First-principles data

Task: estimate the r2SCAN+rVV10 result for CdBeTe₂ (#122).
Answer: computed smallest valence-to-conduction band separation at the same k-point 2.34 eV

Q: What does HSE give for NaGaTaN₃ (#186)?
A: The computed smallest valence-to-conduction band separation at the same k-point is 2.26 eV.

Task: estimate the HSE result for SrPdSe (F-43m).
Answer: computed smallest valence-to-conduction band separation at the same k-point 0.61 eV and computed SOC-corrected band gap 0.56 eV

Task: estimate the HSE result for Sr₃Ca(O₂)₄ (#123).
Answer: computed smallest valence-to-conduction band separation at the same k-point 4.74 eV and computed SOC-corrected band gap 4.72 eV

Q: What does HSE give for Ca3PbSnAs2Se2 (P-3m1)?
A: The computed smallest valence-to-conduction band separation at the same k-point is 0.69 eV.

Task: estimate the HSE result for CaHfSiO₅ (#15).
Answer: computed smallest valence-to-conduction band separation at the same k-point 6.73 eV

Q: What does HSE give for raspite (lead tungstate)?
A: The computed smallest valence-to-conduction band separation at the same k-point is 3.95 eV and the computed SOC-corrected band gap is 3.75 eV.
In the lab, it shows an optical gap of 3.75 eV (6 K, exciton band from reflectance with Kramers-Kronig analysis).

Task: estimate the HSE result for Ti₆Ga₂O (#225).
Answer: computed smallest valence-to-conduction band separation at the same k-point 0.37 eV

Q: What does HSE give for X2-scandium oxyorthosilicate?
A: The computed smallest valence-to-conduction band separation at the same k-point is 6.45 eV, the density ρ is 3.50 g/cm³ and the energy relative to competing phases is 15 meV atom⁻¹.
Measurements on it find a density of 3.49 g/cm³.

Task: estimate the HSE result for ZnAlCrSe4 (Imma).
Answer: computed smallest valence-to-conduction band separation at the same k-point 1.98 eV and computed SOC-corrected band gap 1.73 eV

Task: estimate the HSE result for bismuth telluride (#164).
Answer: computed smallest valence-to-conduction band separation at the same k-point 1.06 eV
As measured, Bi2Te3 (R-3m) has a smallest direct gap of 0.18 eV.

Task: estimate the HSE result for YAuO₂ (#194).
Answer: computed smallest valence-to-conduction band separation at the same k-point 3.65 eV

Task: estimate the r2SCANh result for Ti₂TaP₆TeO₂₄ (#146).
Answer: computed smallest valence-to-conduction band separation at the same k-point 3.11 eV, computed SOC-corrected band gap 3.10 eV, density ρ 3.55 g/cm³ and energy relative to competing phases 12 meV atom⁻¹

Q: What does HSE give for iridarsenite (iridium diarsenide) (#14)?
A: The computed smallest valence-to-conduction band separation at the same k-point is 1.59 eV and the computed SOC-corrected band gap is 1.30 eV.
When it is measured, the optical gap is 1.0 eV (300 K, direct, approximate).

Q: What does HSE give for Pm2Sn2O7 (Fd-3m) (remark: 4f levels left out)?
A: The computed smallest valence-to-conduction band separation at the same k-point is 4.55 eV and the computed SOC-corrected band gap is 4.54 eV.

Q: What does r²SCAN give for BaCaTh₂O₆ (#164)?
A: The computed smallest valence-to-conduction band separation at the same k-point is 2.99 eV.

Q: What does r2SCAN+rVV10 give for lithium antimonate (#161)?
A: The computed smallest valence-to-conduction band separation at the same k-point is 2.90 eV.

Task: estimate the HSE result for Ca₉In₂O₁₂ (#63).
Answer: computed smallest valence-to-conduction band separation at the same k-point 4.19 eV

Q: What does HSE give for HgI2-type zinc chloride?
A: The computed smallest valence-to-conduction band separation at the same k-point is 5.40 eV.

Q: What does HSE give for SiC (P63)?
A: The computed smallest valence-to-conduction band separation at the same k-point is 3.38 eV.
When SiC (3C, F-43m) is measured, the smallest direct gap is 6.0 eV (298 K).

Q: What does HSE give for ScI₂Cl (#12)?
A: The computed smallest valence-to-conduction band separation at the same k-point is 3.07 eV and the computed SOC-corrected band gap is 2.92 eV.

Task: estimate the HSE result for Cs₂SiTe₃ (#84).
Answer: computed smallest valence-to-conduction band separation at the same k-point 1.85 eV

Q: What does HSE give for NaSr₂Y₂Ge₂O₈(AsO₄) (#142)?
A: The computed smallest valence-to-conduction band separation at the same k-point is 4.96 eV, the computed SOC-corrected band gap is 4.96 eV, the density ρ is 4.68 g/cm³ and the energy relative to competing phases is 19 meV atom⁻¹.

Q: What does HSE06+D3 give for Cd₅(SH)₂S₃Br₂ (#11)?
A: The computed smallest valence-to-conduction band separation at the same k-point is 2.04 eV, the computed SOC-corrected band gap is 2.00 eV, the density ρ is 4.38 g/cm³ and the energy relative to competing phases is 27 meV atom⁻¹.